P-phase Cu₂MoS₄, valence-band holes | HSE06 + SOC | absolute Seebeck coefficient S(T = 600 K) at doping level N = 1e+18 cm⁻³ 697 μV K⁻¹ | absolute Seebeck coefficient S(T = 600 K) at doping level N = 1e+19 cm⁻³ 499 μV K⁻¹ | absolute Seebeck coefficient S(T = 600 K) at doping level N = 1e+20 cm⁻³ 306 μV K⁻¹ | absolute Seebeck coefficient S(T = 600 K) at doping level N = 1e+21 cm⁻³ 139 μV K⁻¹
TlHgAsS3 (space group Cmce), holes | HSE06 + SOC | absolute Seebeck coefficient S(T = 900 K) at doping level N = 1e+18 cm⁻³ 739 μV K⁻¹ | absolute Seebeck coefficient S(T = 900 K) at doping level N = 1e+19 cm⁻³ 540 μV K⁻¹ | absolute Seebeck coefficient S(T = 900 K) at doping level N = 1e+20 cm⁻³ 343 μV K⁻¹ | absolute Seebeck coefficient S(T = 900 K) at doping level N = 1e+21 cm⁻³ 154 μV K⁻¹
C4H6BCrF5N2 (space group C2/c) | r2SCAN+rVV10 and HSE06 | static dielectric constant ε_0 4.3
hexagonal La₃CuSnSe₇ (space group P6₃, #173) | r2SCAN and r2SCAN+rVV10 (remark: signs depend on the cell's orientation) | EO coefficient r51 -1.19 pm/V | EO coefficient r13 -0.43 pm/V | EO coefficient r41 0.14 pm/V | EO coefficient r33 -0.07 pm/V
rhombohedral GaAl₇O₁₂ (space group R3̄, #148) | r²SCAN | F_vib(50 K) 90 meV/atom | F_vib(100 K) 90 meV/atom | F_vib(200 K) 87 meV/atom | F_vib(298 K) 78 meV/atom | F_vib(600 K) 22 meV/atom | F_vib(1000 K) -106 meV/atom
trigonal HgAs₂ (space group P3̄m1, #164) | r2SCAN + SOC (remark: The undoped crystal's own electrons and holes change the coefficient by 10 μV/K or more up to 10¹⁸ per cm³ at 300 K, up to 10¹⁹ at 600 K and up to 10²⁰ at 900 K, and the second set's often at heavier doping and lower temperature too. Those values, of which some even have their sign reversed, hang on the gap, and on giving electrons and holes the same relaxation time. r2SCAN usually makes a gap too narrow. HSE06 gives these bands a gap of 0.26 eV) | intrinsic electrical conductivity in the a direction divided by the relaxation time at 300 K 0.092 ×10¹⁸ per Ω m s | intrinsic electrical conductivity in the a direction divided by the relaxation time at 600 K 1.4 ×10¹⁸ per Ω m s | intrinsic electrical conductivity in the a direction divided by the relaxation time at 900 K 4.4 ×10¹⁸ per Ω m s | σ_cc/τ at zero doping and T = 300 K 0.20 ×10¹⁸ per Ω m s | σ_cc/τ at zero doping and T = 600 K 2.9 ×10¹⁸ per Ω m s | σ_cc/τ at zero doping and T = 900 K 8.9 ×10¹⁸ per Ω m s
double perovskite Ba₂YOsO₆, at 600 kelvin | r²SCAN | cubic anharmonic force as a percentage of the harmonic force at classical thermal displacements 22 | Γ_4ph as a percentage of Γ_total for heat-carrying phonons 28 | Wigner coherence term as a percentage of total κ_L 11
orthorhombic Ba(OH)I (space group Pnma, #62) | r2SCAN+rVV10 | r.m.s. amplitude of vibration of barium parallel to the a axis at 298 K 0.131 Å | RMS atomic displacement (Ba, b axis, 298 K) 0.110 Å | √⟨u_c²⟩ of Ba at 298 K 0.155 Å | r.m.s. amplitude of vibration of oxygen parallel to the a axis at 298 K 0.135 Å | RMS atomic displacement (O, b axis, 298 K) 0.123 Å | √⟨u_c²⟩ of O at 298 K 0.152 Å
cubic CsVN₂ (space group Fd3̄m, #227), at 300 kelvin | r²SCAN | cubic anharmonic force as a percentage of the harmonic force at classical thermal displacements 15 | Γ_4ph as a percentage of Γ_total for heat-carrying phonons 17 | Wigner coherence term as a percentage of total κ_L 15
stannite-type Cu₂ZnSnS₄ | r²SCAN (remark: without LO-TO splitting) | maximum zone-center phonon frequency (no LO-TO splitting) 349 1/cm; vs experimental value: Cu2ZnSnS4 (I-4): highest zone-centre phonon 352 cm⁻¹ (single crystal, polarised Raman scattering)
LuMg₂ Laves phase | r²SCAN | electron-phonon coupling strength 0.32 | partial λ of the lowest three phonon branches relative to λ_tot 17 % | superconducting transition temperature 0.00 K | anisotropic T_c 0.00 K | phonon-enhanced Sommerfeld coefficient 7.4 mJ/(K² mol of formula units) | electronic density of states N(E_F) for both spin directions 0.79 per eV per atom
Tl2Pt2O7 (space group Fd-3m), at 600 K | r²SCAN | phonon frequency below which 50% of the heat is carried 49 1/cm | phonon frequency below which 90% of the heat is carried 189 1/cm
orthorhombic Rh₂CuB (space group Cmcm, #63) | r²SCAN | ρ(300 K) 13.0 μΩ·cm
triclinic Y₄Al₄O₁₁ (space group P1, #1), conduction-band electrons | HSE06 + SOC | absolute Seebeck coefficient S(T = 300 K) at doping level N = 1e+18 cm⁻³ -611 μV K⁻¹ | absolute Seebeck coefficient S(T = 300 K) at doping level N = 1e+19 cm⁻³ -413 μV K⁻¹ | absolute Seebeck coefficient S(T = 300 K) at doping level N = 1e+20 cm⁻³ -220 μV K⁻¹ | absolute Seebeck coefficient S(T = 300 K) at doping level N = 1e+21 cm⁻³ -75 μV K⁻¹
V2CAs (space group P63/mmc) | r²SCAN | single-axis rms displacement u_rms (V, 298 K) 0.058 Å | single-axis rms displacement u_rms (C, 298 K) 0.063 Å | single-axis rms displacement u_rms (As, 298 K) 0.058 Å
tetragonal ErBi₂O₄Br (space group P4/mmm, #123) | r²SCAN | Fröhlich coupling constant α for electrons 1.39 | electron polaron binding energy 61 meV | electron polaron mass 0.34 m0 | Fröhlich coupling constant α for holes 2.74 | hole polaron stabilization energy 127 meV | averaged LO-phonon energy E_LO 44 meV
half-Heusler ScPdSb (space group F-43m), at 300 K | r²SCAN | frequency ω at which the normalized cumulative κ_L of 100 nm grains reaches 50% 81 1/cm | frequency ω at which the normalized cumulative κ_L of 100 nm grains reaches 90% 150 1/cm
Th3P4-type La₃Te₄ | r2SCAN+rVV10 | single-axis rms displacement u_rms (La, 0 K) 0.040 Å | single-axis rms displacement u_rms (Te, 0 K) 0.039 Å
triclinic TaTeO₅ (space group P1, #1) | r²SCAN (remark: signs depend on the cell's orientation) | EO coefficient r62 -9.67 pm/V | EO coefficient r53 -5.90 pm/V | EO coefficient r21 -5.56 pm/V | EO coefficient r32 -5.49 pm/V | EO coefficient r11 -4.45 pm/V | EO coefficient r31 -3.49 pm/V
cubic Zn₄P₆N₁₂S (space group I4̄3m, #217) | r²SCAN | highest lattice vibrational frequency 1159 1/cm | frequency of the highest longitudinal optical (LO) mode at the Γ point 1151 1/cm | ⟨ω_ph⟩ 550 1/cm | Θ_D from the first moment of the phonon DOS 1056 K | widest phononic band gap 36 1/cm | energy of zero-point lattice vibrations 102.3 meV/atom
triclinic UH₁₂C₈O₆ (space group P1̄, #2) | HSE06 | ε_inf 2.74 | index of refraction 1.65 | Δn 0.127 | reflectance in the transparent region below the gap 0.061 | clamped-ion polarisability 20.9 Å³ per formula unit
BaMg2(AsO4)2 (space group R-3) | r²SCAN | first-neighbor distance r(As–O) 1.66 Å | first-neighbor distance r(Mg–O) 2.06 Å | first-neighbor distance r(Ba–O) 2.93 Å
orthorhombic Mg₂VN₃ (space group Cmc2₁, #36), at 600 kelvin | r²SCAN | frequency ω at which the normalized cumulative κ_L of 100 nm grains reaches 50% 151 1/cm | frequency ω at which the normalized cumulative κ_L of 100 nm grains reaches 90% 313 1/cm
monoclinic V₂O₅ (space group Cc, #9), conduction-band electrons | HSE06 + SOC | absolute Seebeck coefficient S(T = 900 K) at doping level N = 1e+18 cm⁻³ -702 μV K⁻¹ | absolute Seebeck coefficient S(T = 900 K) at doping level N = 1e+19 cm⁻³ -504 μV K⁻¹ | absolute Seebeck coefficient S(T = 900 K) at doping level N = 1e+20 cm⁻³ -308 μV K⁻¹ | absolute Seebeck coefficient S(T = 900 K) at doping level N = 1e+21 cm⁻³ -129 μV K⁻¹